First-principles data

When In2Cu2S3Se in #5 ([010] axis strained uniaxially by +1%) is calculated with r2SCANh+D4, the theoretical bandgap is 0.92 eV. Experiment gives CuInSe0.5S1.5 (alloy, I-42d) a band gap of 1.33 eV (film, 295 K, optical transmission).
We ran HSE06@PBE on K2BrI in #123 and found that its theoretical bandgap is 3.99 eV.
When CdZnSSe in P3m1 (+2.25% shear strain between [0001] and [11-20]) is calculated with HSE06@PBE, the theoretical bandgap is 1.42 eV. In experiments on Cd0.5Zn0.5S0.5Se0.5 (wurtzite, P63mc), the band gap is 2.43 eV (film, 300 K, optical transmission).
When NiPtCo2 in #47 is calculated with GGA-PBEsol, the theoretical bandgap is 0.00 eV.
We ran HSEsol on Ge3Sn3N8 in #174 (P = 10 GPa) and found that its theoretical bandgap is 2.11 eV.
We ran GGA-PBEsol on Sn3Si7 in I-4m2 and found that its theoretical bandgap is 0.00 eV.
We ran PBE0 on GeSb2S4 in #160 ((0001) in-plane biaxial strain of +1.5%) (remark: doubtful: the step to a band edge, which was taken from another method's bands, may not hold here) and found that its theoretical bandgap is 0.67 eV.
We ran LDA on AlGaN2 in #31 and found that its theoretical bandgap is 3.08 eV.